Calculated properties

According to DFT (LDA), ZrTiAl₆ (P4/nmm, no. 129) (2/2 superlattice) has a Debye temperature derived from elastic moduli of 631.2 K.
At the mBJ level, B₂AsP (P4̄m2, no. 115) (4/4 superlattice) shows a hole eff. mass (directional harmonic avg.) of 0.336 m_0 and a median energy of optical excitations of 6.491 eV.
At the HSEsol level, a freestanding sheet of Ga₂TeSe (bilayer, 180° twist, Se on top of Ga) (remark: doubtful) shows a VBM depth below vacuum of 5.32 eV.
In experiments on Co2FeAl (alloy, Pm-3m), the formation enthalpy is -90 kJ/mol (298 K, high-temperature direct synthesis calorimetry). At the PET-OMat-S (machine-learned potential) level, Co₂FeAl (Fm3̄m, no. 225) shows a formation energy from the elements of -0.36 eV/atom.